Computed values

orthorhombic MnReO5 (space group Pnma, no. 62)
functional: r2SCAN meta-GGA
highest spin moment of any atom: 3.680 μ_B

K2TaNbO6 (space group Amm2)
functional: LAK
mean atomic volume: 13 Å^3/atom

GaAl3N4 (space group P-43m)
functional: r2SCAN meta-GGA
electron band mass: 0.45 mₑ

Sn2GeTe6, two-dimensional crystal
functional: DFT (PBEsol)
work function φ: 5.1 eV

ScBN2 (space group R3m)
functional: PET-OMat-S (machine-learned potential)
remark: without LO-TO splitting
highest optical phonon frequency at Γ: 966 cm^-1

orthorhombic W4Ag3 (space group Fmm2, no. 42)
functional: RPBE
density of states N(E) averaged over approximately E_F ± 0.2 eV: 0.591 states/eV per atom

trigonal NbSiC2 (space group P3m1, no. 156), ε_biax = -1.2% in the (11-20) plane
functional: DFT (PBE)
unit-cell edge length a: 3.197 Å
c-axis length: 10.89 Å
mass density: 4.946 g cm⁻³
mean nearest-neighbour distance: 1.960 Å
shortest Nb nearest-neighbour distance: 2.019 Å
longest Nb bond length in the first coordination shell: 2.170 Å

cubic LiH (space group Fm-3m, no. 225), ε_biax = -2.4% in the (111) plane
functional: MACE-MPA-0 (machine-learned potential)
mean atomic volume: 8 Å^3/atom
lab value: unstrained LiH (Fm-3m): volume = 8.45 Å³/atom (diffraction)

monoclinic Ge4N4OS (space group Cm, no. 8), uniaxial strain ε = +1% along [010]
functional: SevenNet-0 (machine-learned potential)
mean atomic volume: 15 Å^3/atom

rhombohedral Y2CdP2Br2 (space group R3m, no. 160), ε_biax = -1.5% in the (0001) plane
functional: PET-MAD-S 1.6 (machine-learned potential)
strain energy E_s: 3.928 meV atom⁻¹
average in-plane normal stress (+ tensile, − compressive): -1.450 GPa

hexagonal SnSiC2 (space group P6_3mc, no. 186)
functional: GW (G0W0 from PBE)
computed smallest direct gap: 2.843 eV

monoclinic Ge5STe4 (space group Cm, no. 8), ε_biax = +1.2% in the (001) plane
functional: r2SCAN meta-GGA
electron band mass: 0.24 mₑ

wurtzite MgTe (space group P63mc), +2.4% biaxial strain in the (0001) plane, other dimensions held
functional: DFT-LDA
average in-plane normal stress (+ tensile, − compressive): 1.915 GPa

cubic W3Re (space group Pm-3n, no. 223)
functional: revPBE
density of states N(E) averaged over approximately E_F ± 0.2 eV: 0.884 states/eV per atom

monoclinic Hf2VS6 (space group C2/m, no. 12)
functional: DFT-LDA
density of states N(E) averaged over approximately E_F ± 0.2 eV: 0.490 states/eV per atom
spin polarisation near the Fermi level: 84.07 %
highest spin moment of any atom: 0.909 μ_B

rhombohedral TiBiFe2O6 (space group R3, no. 146)
functional: PET-OMat-S (machine-learned potential)
remark: not the ground state
Voigt–Reuss–Hill shear modulus: 36.63 GPa
Young's modulus (Voigt–Reuss–Hill average): 101.0 GPa
C11: 238.7 GPa
C12: 130.9 GPa
C13: 94.73 GPa
C33: 166.2 GPa

orthorhombic La2WO6 (space group P2_12_12_1, no. 19), uniaxial strain ε = -1% along [010]
functional: r2SCAN meta-GGA
longest La bond length in the first coordination shell: 2.684 Å
mean lateral strain ε_lat: 0.309 %

FeMn7C2 (space group P4/mmm)
functional: DFT (PBEsol)
remark: doubtful
net magnetization: 0.1 μB per atom

tetragonal PbCaHf2O6 (space group P4/mmm, no. 123), pressurized to 3 GPa
functional: LAK
electron band mass: 0.64 mₑ

zincblende GaN
functional: GFN1-xTB (tight binding)
incompressibility: 97 GPa
lab value: GaN (wurtzite, P63mc): bulk modulus = 187 GPa (bulk material, high-pressure X-ray diffraction)

monoclinic Hf2Ti3NbN6 (space group C2/m, no. 12)
functional: PET-MAD-S 1.6 (machine-learned potential)
heat of formation: -1.8 eV per atom

rhombohedral Sc4AlN5 (space group R-3m, no. 166), uniaxial strain ε = -1% along [11-20]
functional: DFT (PBE)
mean lateral strain ε_lat: 0.215 %

TiSi6C7 (space group R3m), +1.5% biaxial strain in the (0001) plane
functional: r2SCAN meta-GGA
computed energy gap: 1.2 eV

trigonal Hf4Mo2BN (space group P-3m1, no. 164)
functional: PET-OMat-S (machine-learned potential)
remark: without LO-TO splitting
highest optical phonon frequency at Γ: 575 cm^-1

tetragonal RhCuAl4 (space group P4/mmm, no. 123)
functional: PET-OMat-S (machine-learned potential)
incompressibility: 108 GPa

orthorhombic AgPt2AsO4 (space group Immm, no. 71)
functional: DFT (PBEsol)
mean atomic volume: 12 Å^3/atom

trigonal Ga3Al5N8 (space group P3m1, no. 156), P3m1 atomic arrangement with 12% mixed pairs
functional: DFT (PBEsol)
heat of formation: -1.2 eV per atom

cubic perovskite SrZrO3
functional: PET-OMat-S (machine-learned potential)
Voigt–Reuss–Hill shear modulus: 88.96 GPa
Young's modulus (Voigt–Reuss–Hill average): 223.4 GPa
C11: 309.7 GPa
C12: 73.82 GPa
C44: 73.57 GPa
isotropic Poisson ratio (VRH): 0.256
lab value: SrZrO3 (Pnma): Poisson's ratio = 0.25; SrZrO3 (perovskite, Pnma): Young's modulus = 170 GPa

Zr4GeSb7 (space group Pm)
functional: PET-MAD-S 1.6 (machine-learned potential)
mean atomic volume: 24 Å^3/atom

cubic Ti2MnOs (space group Fm-3m, no. 225), pressurized to 1.5 GPa
functional: DFT (PBEsol)
net magnetization: 0.1 μB per atom

BaSrTiSnO6 (space group I-4)
functional: SevenNet-l3i5 (machine-learned potential)
incompressibility: 151 GPa

hexagonal PtSi (space group P6_3mc, no. 186)
functional: r2SCAN meta-GGA
remark: doubtful: it includes the strain energy of another functional's geometry
heat of formation: -0.4 eV per atom
lab value: PtSi (Pnma): formation enthalpy = -120 kJ/mol (298.15 K)